Formula	Symmetry	System	Method	Remark	Result	expt.
Li4NH	I41/a	carbon-for-nitrogen substitution, 1 of 10 replaced	HSE06@PBE	-	computed maximum gap around the Fermi energy 1.471 eV; computed energy separation between the highest filled and lowest empty states 1.471 eV; total magnetic moment per cell 1 μB; maximum local spin moment 0.207 μB	-
CaCl2-type TiO2	-	biaxially strained by -1.5% in the (100) plane	DFT-LDA	-	computed maximum gap around the Fermi energy 1.788 eV; computed energy separation between the highest filled and lowest empty states 1.788 eV	unstrained TiO2 (anatase, I41/amd): band gap 3.25 eV
Hf3Si3N8	R3	neutral silicon-site vacancy, simulation box of 28 atoms	PBE0@PBE	-	computed maximum gap around the Fermi energy 3.643 eV; computed energy separation between the highest filled and lowest empty states 3.643 eV	-
4H-SiC	P63mc	Al substituting for Si (site 2 of 2), 1 in 16	r2SCAN+D3(BJ)	-	computed maximum gap around the Fermi energy 2.432 eV; computed energy separation between the highest filled and lowest empty states 0.000 eV	undoped SiC (4H, P63mc): band gap 3.27 eV
Pb2SeTe	R-3m	lithium-for-lead substitution, 1 of 14 replaced	DFT (PBEsol)	-	computed maximum gap around the Fermi energy 0.635 eV; computed energy separation between the highest filled and lowest empty states 0.000 eV	undoped PbSe0.5Te0.5 (alloy, Fm-3m): band gap 0.3 eV (300 K, optical gap)
MoWHO5	Cm	small pair separation	DFT (PBE)	-	computed maximum gap around the Fermi energy 0.964 eV; computed energy separation between the highest filled and lowest empty states 0.000 eV	-
LiAsSe2	C2/m	tin-for-arsenic substitution, 1 of 8 replaced	DFT (r2SCAN)	-	computed maximum gap around the Fermi energy 0.244 eV; computed energy separation between the highest filled and lowest empty states 0.000 eV	undoped LiAsSe2 (Cc): optical gap 1.06 eV (at an unstated temperature)
Mg2SnSiN4	C2	-	LAK	-	computed maximum gap around the Fermi energy 3.060 eV; computed energy separation between the highest filled and lowest empty states 3.060 eV	-
GaAl2P3	P3m1	tin-for-gallium substitution, 1 of 4 replaced	DFT (PBE)	-	computed maximum gap around the Fermi energy 1.541 eV; computed energy separation between the highest filled and lowest empty states 0.000 eV	-
WMoSe4	-	2D sheet	DFT (PBEsol)	-	computed maximum gap around the Fermi energy 1.557 eV; computed energy separation between the highest filled and lowest empty states 1.557 eV	-
Ca3PCl3 perovskite	-	-	DFT (PBEsol)	-	computed maximum gap around the Fermi energy 1.657 eV; computed energy separation between the highest filled and lowest empty states 1.657 eV	-
Mg2SiO4	Pbam	neutral silicon-site vacancy, simulation box of 28 atoms	DFT (PBEsol)	doubtful: the moment doesn't fit the electron count, so bands are partly filled on this k-mesh	computed maximum gap around the Fermi energy 4.089 eV; computed energy separation between the highest filled and lowest empty states 0.000 eV	undoped Mg2SiO4 (forsterite, olivine, Pnma): band gap 8.8 eV (approximate)
BaSrTi2O6	R3m	tin-for-titanium substitution (site 1 of 2), 1 of 6 replaced	PBE0	-	computed maximum gap around the Fermi energy 4.289 eV; computed energy separation between the highest filled and lowest empty states 4.289 eV	Ba0.5Sr0.5TiO3 (alloy, Pm-3m): optical gap 3.96 eV (film)
SiC4	R3m	-	DFT (PBE)	-	computed maximum gap around the Fermi energy 0.742 eV; computed energy separation between the highest filled and lowest empty states 0.742 eV	-
Zn2SSe	Cm	neutral zinc-site vacancy (site 1 of 6), simulation box of 36 atoms	hybrid DFT (HSE06)	-	computed maximum gap around the Fermi energy 2.302 eV; computed energy separation between the highest filled and lowest empty states 0.121 eV; total magnetic moment per cell 2 μB; maximum local spin moment 0.286 μB	-
Cu2O	Pn-3m	-	hybrid DFT (HSE06)	-	computed maximum gap around the Fermi energy 2.101 eV; computed energy separation between the highest filled and lowest empty states 2.101 eV	band gap 2.17 eV (cubic, 298 K)
Sc2O2Se	I4/mmm	neutral Se interstitial, 25-atom cell	HSE06+D3(BJ)-ATM	-	computed maximum gap around the Fermi energy 1.644 eV; computed energy separation between the highest filled and lowest empty states 1.644 eV	-
GeSi5N8	R-3m	-	DFT (PBE)	-	computed maximum gap around the Fermi energy 2.386 eV; computed energy separation between the highest filled and lowest empty states 2.386 eV	-
GeSn3O8	Immm	nitrogen-for-oxygen substitution (site 3 of 3), 1 of 16 replaced	r2SCAN+rVV10	-	computed maximum gap around the Fermi energy 1.598 eV; computed energy separation between the highest filled and lowest empty states 1.598 eV	-
chalcopyrite CdGeAs2	I-42d	-	HSE06@PBE	doubtful: a single step from semilocal orbitals may not be sound here	computed maximum gap around the Fermi energy 0.204 eV; computed energy separation between the highest filled and lowest empty states 0.204 eV	band gap 0.57 eV
Li2ZnSnO4	C2/m	-	WC	-	computed maximum gap around the Fermi energy 2.085 eV; computed energy separation between the highest filled and lowest empty states 2.085 eV	-
WMo3S3Te5	Cm	-	rev-vdW-DF2	-	computed maximum gap around the Fermi energy 0.468 eV; computed energy separation between the highest filled and lowest empty states 0.468 eV	-
Zn5SSe2Te2	Cm	-	HSE06@PBE	-	computed maximum gap around the Fermi energy 1.257 eV; computed energy separation between the highest filled and lowest empty states 1.257 eV	-
Ga2AlAs2Sb	Pmn21	-	HSE06@PBE	-	computed maximum gap around the Fermi energy 1.299 eV; computed energy separation between the highest filled and lowest empty states 1.299 eV	-